Within GLLB-SC, ordered Ge1.5Si1.5N4 (No. 174) (at 15 GPa) is found to have a calculated band gap E_g of 5.69 eV.
Within GW (G0W0@PBE), SrTiO3 (No. 99) is found to have a calculated band gap E_g of 3.38 eV. Experimentally, SrTiO3 (cubic perovskite, Pm-3m) has a band gap of 3.25 eV.
Within DFT-HSE06, a 2D sheet of CdI2 is found to have a calculated band gap E_g of 3.46 eV.
19H-SiC (+1% biaxial strain in the (10-10) plane) was studied in HSE06@PBE, where its calculated band gap E_g equals 2.77 eV. In the lab, unstrained SiC (4H, P63mc) shows a band gap of 3.2 eV (scanning tunnelling spectroscopy).
Within TPSS, V4ZnC3 (No. 194) is found to have a calculated band gap E_g of 0.00 eV.
A sheet of AlFeP2S6 was studied in DFT-PBE, where its calculated band gap E_g equals 0.25 eV.
Within MS2, ZnGeN2 (No. 160) (+2% uniaxial strain along [0001]) is found to have a calculated band gap E_g of 0.00 eV. Measurements on unstrained ZnGeN2 (Pna21) find a band gap of 3.2 eV.
Within DFT-PBEsol, AgAlPt3O8 (R3m) (+1% biaxial strain in the (0001) plane) is found to have a calculated band gap E_g of 1.05 eV.
ordered Sc0.5Al0.5N (No. 123) (+2% biaxial strain in the (110) plane, other dimensions held) was studied in GW (G0W0@PBE), where its calculated band gap E_g equals 1.77 eV.
ordered Cd0.5Zn0.5Se (No. 160) was studied in MS2, where its calculated band gap E_g equals 1.16 eV. Measurements on Cd0.5Zn0.5Se (alloy, F-43m) find a band gap of 2.1 eV (experimental value quoted from Adachi's 2009 compilation).
Within HSE06@PBE, ordered AlP0.5As0.5 (No. 160) (-1% biaxial strain in the (0001) plane) is found to have a calculated band gap E_g of 1.97 eV.
Within GLLB-SC, YScTa2O8 (No. 3) (-1.6% biaxial strain in the (001) plane) is found to have a calculated band gap E_g of 6.94 eV.
Within DFT-PBEsol, ordered Hf0.75Zr0.25O2 (No. 25) is found to have a calculated band gap E_g of 4.38 eV.
CsKS (No. 216) was studied in DFT-PBEsol, where its calculated band gap E_g equals 2.02 eV.
InGa5Al2P8 (Cm) was studied in DFT-PBEsol, where its calculated band gap E_g equals 1.19 eV.
Ga2AlN3 (P63mc) was studied in HSE06@PBE, where its calculated band gap E_g equals 3.59 eV. When Ga2AlN3 (alloy, P63mc) is measured, the band gap is 4.09 eV (film, photoluminescence peak).